| formula | symmetry | system | functional | remark | result | experimental value |
|---|---|---|---|---|---|---|
| Hg2CdSe2S | Cmc21 | - | hybrid DFT (HSE06) | - | calculated E_g^dir 0.62 eV | - |
| YNi5 | P6/mmm | - | DFT (r2SCAN) | - | mean atomic volume 13.2 Å^3/atom | volume = 13.65 Å³/atom (diffraction) |
| C4NbZr3 | R-3m | - | r2SCAN+rVV10 | - | modulus of elasticity in shear 190 GPa; Young's modulus 456 GPa | - |
| Ga2O7Ti2 | P21/c | nitrogen incorporated on the oxygen sublattice (N_O) | r2SCAN, against HSE06's band edges | - | donor depth below E_c 2.64 eV; energy depth of the deepest N-related level 2.47 eV; acceptor level above the VBM 2.56 eV | - |
| AgAlMg2Se4 | Pmn21 | - | r2SCAN+rVV10 | - | mean atomic volume 25.2 Å^3/atom | - |
| AuCu8 | I4/mmm | (110) surface plane | DFT (r2SCAN) | - | E_surf 1.54 J m-2 | - |
| Ni16O32ScTi7 | P-43m | - | hybrid DFT (HSE06) | the magnetic order is undecided | net magnetization 0.02 μ_B/atom | - |
| Zr2ZnAl3 | R-3m | - | DFT (r2SCAN) | - | modulus of elasticity in shear 102 GPa; Young's modulus 239 GPa | - |